First-principles data

Within r2SCAN, Ga6InSb7 (#160) (-2% [11-20] uniaxial strain) is found to have an atomic volume of 29 Å3/atom.

HfOs (Pm-3m) (-2% biaxial strain in the (111) plane) was studied in rev-vdW-DF2 (remark: without LO-TO splitting), where its ω_max(Γ) equals 169 cm-1.

Within PET-OMAD-S (machine-learned potential), In4NPAs2 (#8) is found to have a polycrystalline shear modulus in the Voigt-Reuss-Hill approximation of 27.92 GPa, a Young's modulus (Voigt–Reuss–Hill average) of 73.42 GPa, a Poisson's ratio from the Hill-averaged bulk and shear moduli of 0.315, a Vickers hardness (empirical model) of 4.215 GPa, a longitudinal sound speed in the polycrystalline material of 4.268 km s⁻¹ and a polycrystalline transverse sound velocity of 2.218 km s⁻¹.

Within PET-OMAD-S (machine-learned potential), GaAl2As2P (P3m1) is found to have a polycrystalline shear modulus in the Voigt-Reuss-Hill approximation of 38.14 GPa, a Young's modulus (Voigt–Reuss–Hill average) of 97.02 GPa, an elastic constant C11 of 130.3 GPa, an elastic constant C12 of 46.30 GPa, an elastic constant C13 of 36.94 GPa and an elastic constant C33 of 137.2 GPa.

Within PBEsol, V2Nb4C3N3 (#156) (biaxially strained by +3% in the (11-20) plane) is found to have an atomic volume of 10 Å3/atom.

In experiments on unstrained KIr4O8 (I4/m), the volume is 12.23 Å³/atom (110 K, diffraction). Within MACE-MPA-0 (machine-learned potential), KIr4O8 (I4/m) (-1% uniaxial strain along [001]) is found to have an atomic volume of 13 Å3/atom.

Within PBE, In3NiPd (#156) (+1.5% [11-20] uniaxial strain) is found to have a D(E) averaged from about 0.2 eV below to about 0.2 eV above EF of 0.310 states/eV per atom, a strain energy of 1.332 meV atom⁻¹ and a uniaxial stress (tension positive) of 1.386 GPa.

Within PET-OMAD-S (machine-learned potential), PbSnNa2I6 (#123) (at 1.5 gigapascals) is found to have an atomic volume of 43 Å3/atom.

ReCdSr2O6 (#225) was studied in PBE, where its crystallographic density Dx equals 6.589 g/cm³, its mean nearest-neighbor separation equals 2.160 Å, its a-axis length equals 8.313 Å and its mean bond length between the Cd site and its 6 nearest neighbours equals 2.230 Å.

Within GFN1-xTB (tight binding), W2SSe3 (#156) is found to have an atomic volume of 18 Å3/atom.

SnZrCa2O6 (#25) was studied in PBEsol, where its crystallographic density Dx equals 4.692 g/cm³, its mean nearest-neighbor separation equals 2.091 Å, its a-axis length equals 4.030 Å, its unit-cell edge length b equals 8.060 Å, its cell parameter along the c axis equals 4.206 Å and its mean bond length between the Zr site and its 5 nearest neighbours equals 2.036 Å.

Within PBE, MnTiB3C (#55) is found to have a highest spin magnetic moment among all atomic sites of 0.000 Bohr magnetons.

Within PET-OMat-S (machine-learned potential), MoHfO5 (#12) (uniaxial ε_[100] = -2.4%, ε⊥ = 0) is found to have a lowest zone-centre optic mode frequency (negative when imaginary) of -36.09 cm-1.

Within r2SCAN, a nanosheet of ScSbSeTe2 (biaxial strain ε∥ = +2%) is found to have a lowest zone-centre optic mode frequency (negative when imaginary) of 45.32 cm-1.

Within PW91, Li3Cd (Fm-3m) is found to have a K0 of 23 GPa.

Within optB86b-vdW, a nanosheet of MoWSe4 (biaxial strain ε∥ = -0.8%) is found to have an IP of 5.4 eV.